First-principles data

Formula & Space group & System & Functional & Remark & Result & experimental value \\
\hline
Ti2CS2 & I4/mmm & - & PBE & doubtful & density of states within about 0.2 eV of the Fermi level 0.250 states/eV per atom & - \\
S & No. 221 & - & revPBE+D3(BJ) & doubtful & longitudinal speed of sound in a polycrystal 6.049 km/s; transverse speed of sound in a polycrystal 2.358 km/s; elastic Debye temperature 315.6 K & S (Fddd): Debye temperature 188 K (with the velocities taken at room temperature, from ultrasonic velocities, on a single crystal) \\
Ni$_4$S$_5$F$_3$ & No. 44 & - & r2SCAN & doubtful & net magnetic moment 0.25 μB/atom & - \\
BaAl$_2$HfO$_6$ & No. 123 & - & PBEsol & - & mean electron effective mass 0.53 m_e & - \\
TaVMoO$_8$ & No. 8 & under 5 GPa & MACE-MPA-0 (machine-learned potential) & - & volume 13.4 Å³/atom & - \\
MgZnSiO$_4$ & No. 24 & - & PBEsol+D3 & - & mean electron effective mass 0.37 m_e & - \\
Pt$_3$In$_3$Sn$_2$ & No. 25 & +1% (100) biaxial strain, out-of-plane dimension fixed & PBE & doubtful: the k-mesh, or the interpolation on it, may be too coarse & mean distance to the nearest neighbour 2.810 Å; shortest distance from In to its first shell of neighbours 2.796 Å; longest distance from In to its first shell of neighbours 3.240 Å & - \\
Si2GeSn & P-6m2 & - & PBEsol & - & volume 23.9 Å³/atom & - \\
rock-salt NbC & No. 225 & - & PBE & without LO-TO splitting & highest zone-center phonon frequency 522 cm-1 & zone-centre TO phonon 17 THz (zone-centre optical mode, TO and LO not distinguished) \\
GaAl3O6 & R3 & on the lattice of ScAl3O6 & r2SCAN & - & hole mass (harmonic mean over directions) 1.871 m_e & - \\
Hf5TaN6 & Amm2 & +0.8% biaxial strain in the (001) plane & PBE & - & density of states within about 0.4 eV of the Fermi level 0.292 states/eV per atom; energy relative to the unstrained cell 2.637 meV/atom; mean in-plane stress, positive in tension 4.644 GPa & - \\
BaSrHfTiO$_6$ & No. 25 & - & r2SCAN & - & volume 13.4 Å³/atom & - \\